ZrHfN2 (R-3m) | PET-OMAD-S (machine-learned potential) | formation energy from the elements -1.97 eV per atom
triclinic AgAuBr2Cl2 (P-1), -3% biaxial strain in the (001) plane | HSE06+D3(BJ) | calculated minimum direct band gap 1.372 eV
Si5Ge3 (P1) | DFT (r2SCAN) | formation energy from the elements 0.19 eV per atom
CaS2 (I4/mcm) | DFT (PBEsol) | hole effective mass (harmonic mean over directions) 0.431 m_0 | G_VRH 38.49 GPa | VRH Young's modulus 95.56 GPa | second-order elastic constant C11 106.1 GPa | second-order elastic constant C12 68.11 GPa
trigonal Sn2PbSi (P3m1), at 3 GPa | DFT (PBEsol) | softest optical mode frequency at q = 0 (negative if unstable) 13.36 cm^-1
Mg4Hg2Te5S (P1) | DFT (r2SCAN) | CBM effective mass 0.18 m_0
trigonal SnZr3STe7 (P3m1), -3.6% biaxial strain in the (0001) plane | MS2 | density of states within about 0.4 eV of the Fermi energy 0.368 states/eV per atom
gray tin (Sn), -1% biaxial strain in the (111) plane | hybrid DFT (HSE06) | density of states within about 0.2 eV of the Fermi energy 0.008 states/eV per atom
orthorhombic CsIO3 (Pmn21) | PBE0-1/3+SOC | calculated electronic band gap 5.82 eV; vs experiment: CsIO3 (R3m): band gap = 4.2 eV (powder)
rhombohedral RbScTe2 (R-3m), -1% uniaxial strain along [1-100] | PET-OMat-S (machine-learned potential) | mean atomic volume 34.6 Å^3/atom
cubic TiCu2Al (Fm-3m), +3% uniaxial strain along [110], other dimensions held | DFT (r2SCAN) (remark: without LO-TO splitting) | maximum zone-center phonon frequency (no LO-TO splitting) 294 cm^-1
orthorhombic Zr2InB2 (Cmmm) | DFT (r2SCAN) | mean atomic volume 15.4 Å^3/atom
tetragonal Ti3RePd2 (P4/mmm), on the lattice of Ti3ReNi2 | HISS | softest optical mode frequency at q = 0 (negative if unstable) 107.8 cm^-1
KNaPbHgCl6 (R3) | DFT-LDA | CBM effective mass 0.67 m_0
rhombohedral Sb3Se2 (R-3m), -2.4% biaxial strain in the (0001) plane | hybrid DFT (HSE06) (remark: doubtful) | E(ε) − E(0) 6.698 meV atom⁻¹
trigonal CaLaPt2Zn2 (P-3m1) | hybrid DFT (HSE06) | bulk modulus K 70 GPa
rhombohedral Ti2CuAl3 (R-3m) | DFT (PBEsol) (remark: without LO-TO splitting) | maximum zone-center phonon frequency (no LO-TO splitting) 541 cm^-1
rhombohedral PtCoO2 (R-3m) | DFT-LDA | mean atomic volume 9.9 Å^3/atom
monoclinic Ir2Pd3 (C2/m) | LAK | density of states within about 0.4 eV of the Fermi energy 1.186 states/eV per atom
tetragonal MgTiPdIn (P4mm) | AM05 (remark: doubtful) | Fermi-surface average of vF 2.733 10⁵ m/s
rhombohedral AgInSn (R-3m), on the lattice of AgAuSn | DFT (r2SCAN) | (ρλ)_c 9.950 10⁻¹⁶ Ω m²
1T-PdSe2, at 5 GPa | PET-MAD-S 1.6 (machine-learned potential) | mean atomic volume 18.7 Å^3/atom; vs experiment: PdSe2 (Pbca) at ambient pressure: volume = 21.20 Å³/atom (diffraction)
monoclinic Cu2MgSiSe2Te2 (C2) | PET-MAD-S 1.6 (machine-learned potential) (remark: without LO-TO splitting) | maximum zone-center phonon frequency (no LO-TO splitting) 380 cm^-1
tetragonal Cs2GaF5 (P4/mmm) | DFT (r2SCAN) | CBM effective mass 0.56 m_0